Computed values

ScTiFe4 in F-43m
functional: DFT (r2SCAN)
remark: doubtful
electronic density of states near the Fermi level (within about 0.2 eV): 0.390 states/eV per atom
spin polarization near the Fermi level: -14.95 %
largest local magnetic moment (spin contribution): 2.539 μB

BaCdCu in No. 187
functional: r²SCAN+D3(BJ)-ATM
electronic density of states near the Fermi level (within about 0.2 eV): 0.668 states/eV per atom
avg. Fermi velocity v$_{F}$: 5.368 10⁵ m/s
unscreened plasma energy averaged over polarisation directions: 4.740 eV
ω$_{p}$ (basal plane): 5.126 eV
c-axis Drude plasma frequency: 3.854 eV
orientationally averaged ρλ figure of merit: 14.92 10⁻¹⁶ Ω m²

MnAu$_{2}$ in No. 139, on the lattice of TiAu2
functional: DFT (LDA)
electronic density of states near the Fermi level (within about 0.2 eV): 0.357 states/eV per atom
avg. Fermi velocity v$_{F}$: 6.990 10⁵ m/s
spin polarization near the Fermi level: -10.61 %
largest local magnetic moment (spin contribution): 3.629 μB
experimental value: unstrained MnAu2 (I4/mmm): ordered moment 3.5 μB (for Mn)

ZrIrLiAl in No. 216
functional: HSE12s
electronic density of states near the Fermi level (within about 0.2 eV): 0.858 states/eV per atom
avg. Fermi velocity v$_{F}$: 2.784 10⁵ m/s
modulus of rigidity (Hill average): 68.88 GPa
polycrystalline Young's modulus (Hill): 179.4 GPa
elastic constant C$_{11}$: 220.8 GPa
elastic constant C$_{12}$: 116.1 GPa